Computed values

With perturbation theory (r2SCAN), we obtain for Al2 Bi1 P1 (I-42d, no. 122) an electronic permittivity, as AMSET was given it of 10.6. With GGA-PBEsol, we obtain for B1 Cu3 S4 (I-42m, no. 121) a phonon-limited resistivity at 300 K of 30 μΩ cm. With r2SCAN+D4, we obtain for Hf1 S6 Zr1 (Pm, no. 6) a density of 4.59 g/cm³ and an energy above competing phases of 0 meV/atom. With Ziman's formula (on r2SCAN's electron-phonon coupling, with PBEsol's spin-orbit correction), we obtain for Hg2 N1 O1 Ti4 (P-3m1, no. 164) a rise of the phonon-limited resistivity with temperature at 300 K of 0.398 % per K. In the lab, O3 Rb1 U1 (Pm-3m) shows a volume of 16.15 Å³/atom (diffraction). Calculations on O3 Rb1 U1 (Pm-3m, no. 221) with r2SCAN+U yield a volume of 16 Å³/atom. Calculations on Na2 S3 Sn1 (Cmc2_1, no. 36) with HSE yield a theoretical least direct gap of 3.04 eV. Calculations on rock-salt lead monoselenide (Fm-3m, no. 225) with Boltzmann equation in r2SCAN+rVV10 yield a mean width of the phonons, as a share of their frequency, at 300 K by the Boltzmann equation in r2SCAN of 9.10 %. Calculations on the N4 Y5(0001) surface (P-3m1, no. 164) with r²SCAN yield a work function of 3.5 eV.